Computed values

We ran DFT (PBEsol) on NbRu (P4/mmm) (at 12 GPa) (remark: without LO-TO splitting) and found that its highest Γ-point phonon frequency is 178 cm^-1.
We ran DFT (PBEsol) on trigonal ordered Mg0.5Zn0.5O (P3m1) ((11-20) plane strained biaxially by +1%) (remark: without LO-TO splitting) and found that its highest Γ-point phonon frequency is 530 cm^-1.
When B1 hafnium(IV) carbide ((001) plane strained biaxially by -1.6%) is calculated with PET-OMat-S (machine-learned potential) (remark: without LO-TO splitting), the highest Γ-point phonon frequency is 423 cm^-1.
We ran rev-vdW-DF2 on rhombohedral ordered Sc0.5In0.5N (R-3m) (remark: without LO-TO splitting) and found that its highest Γ-point phonon frequency is 575 cm^-1.
When cubic GaAlO3 (Pm-3m) is calculated with MACE-MPA-0 (machine-learned potential) (remark: without LO-TO splitting), the highest Γ-point phonon frequency is 753 cm^-1.
When ScGaAl2N4 (Pm) is calculated with DFT (r2SCAN) (remark: without LO-TO splitting), the highest Γ-point phonon frequency is 734 cm^-1.
When rutile tin(IV) oxide is calculated with DFT (PBEsol) (remark: without LO-TO splitting), the highest Γ-point phonon frequency is 733 cm^-1. As measured, SnO2 (P42/mnm) has a highest zone-centre phonon of 782 cm⁻¹ (rutile, single crystal, B2g).
When TaRhCo2 (P4/mmm) (-0.75% biaxial strain in the (100) plane) is calculated with DFT (PBEsol) (remark: without LO-TO splitting), the highest Γ-point phonon frequency is 263 cm^-1.
When tetragonal SnHf3Se8 (P-4) is calculated with PET-MAD-S 1.6 (machine-learned potential) (remark: without LO-TO splitting), the highest Γ-point phonon frequency is 246 cm^-1.
When orthorhombic BaCaTi2O6 (Cmcm) is calculated with MACE-MPA-0 (machine-learned potential) (remark: without LO-TO splitting), the highest Γ-point phonon frequency is 776 cm^-1.
We ran DFT (r2SCAN) on CdO (F-43m) (remark: without LO-TO splitting) and found that its highest Γ-point phonon frequency is 343 cm^-1. Measurements on CdO (rocksalt, Fm-3m) find a highest zone-centre phonon of 262 cm⁻¹ (infrared measurements).
We ran PBE+D3(BJ) on AlCl3 (C2/m) (at 2 GPa) (remark: without LO-TO splitting) and found that its highest Γ-point phonon frequency is 448 cm^-1.
We ran DFT (PBEsol) on elpasolite Cs2LiLaI6 (remark: without LO-TO splitting) and found that its highest Γ-point phonon frequency is 210 cm^-1.
We ran r2SCAN+rVV10 on alpha-stannous selenide ([001], [100] shear strain component = +2.4%) (remark: without LO-TO splitting) and found that its highest Γ-point phonon frequency is 194 cm^-1.
When Mg4GeSiO8 (C2/m) is calculated with DFT (PBE) (remark: without LO-TO splitting), the highest Γ-point phonon frequency is 704 cm^-1.
We ran AM05 on rhombohedral magnesium germanium nitride (R3m) (remark: without LO-TO splitting) and found that its highest Γ-point phonon frequency is 807 cm^-1.
When tetragonal barium indium niobate (P4/mmm) ((001) plane strained biaxially by +2%) is calculated with DFT (PBEsol) (remark: without LO-TO splitting), the highest Γ-point phonon frequency is 760 cm^-1.
When rhombohedral In4NPAs2 (R3m) is calculated with PET-MAD-S 1.6 (machine-learned potential) (remark: without LO-TO splitting), the highest Γ-point phonon frequency is 518 cm^-1.
When CdHfSb2 (P3m1) is calculated with MACE-MPA-0 (machine-learned potential) (remark: without LO-TO splitting), the highest Γ-point phonon frequency is 145 cm^-1.
When α-quartz GeO2 (P3121) is calculated with SevenNet-l3i5+D3(BJ) (machine-learned potential) (remark: without LO-TO splitting), the highest Γ-point phonon frequency is 880 cm^-1. When it is measured, the highest zone-centre phonon is 960 cm⁻¹ (Raman).
We ran DFT (LDA) on trigonal Mg3S2Se (P-3m1) (remark: without LO-TO splitting) and found that its highest Γ-point phonon frequency is 372 cm^-1.
When tetragonal PbRu2NbO6 (P4/mmm) is calculated with MACE-MPA-0 (machine-learned potential) (remark: without LO-TO splitting), the highest Γ-point phonon frequency is 858 cm^-1.
We ran MACE-MPA-0 (machine-learned potential) on wurtzite boron monophosphide (P6_3mc) (uniaxial strain ∥ [11-20]: +1.5%) (remark: without LO-TO splitting) and found that its highest Γ-point phonon frequency is 506 cm^-1. As measured, unstrained BP (zinc blende, F-43m) has a highest zone-centre phonon of 794 cm⁻¹ (300 K, Raman scattering).
We ran EAM (force field) on B2 WMo (Pm-3m) (+1.5% biaxial strain in the (001) plane, other dimensions held) (remark: without LO-TO splitting) and found that its highest Γ-point phonon frequency is 184 cm^-1.